Computed values

compound; symmetry; case; lab value; theory; calculated bandgap [eV]
hexagonal SiO2; P6_222; uniaxially strained by +1% along [0001]; unstrained SiO2 (amorphous, fused silica): band gap 8.9 eV; PBE+D3(BJ); 5.92
SnSi11; C222; -0.75% biaxial strain in the (001) plane; -; GFN1-xTB (tight binding); 0.00
rock-salt TlBr; Fm-3m; -; TlBr (Pm-3m): band gap 2.63 eV (single crystal, luminescence excitation spectra); HSE06@PBE; 2.52
PbHfO3; P4mm; -; PbHfO3 (perovskite, Pbam): band gap 3.4 eV (optical measurement); hybrid DFT (HSE06); 3.26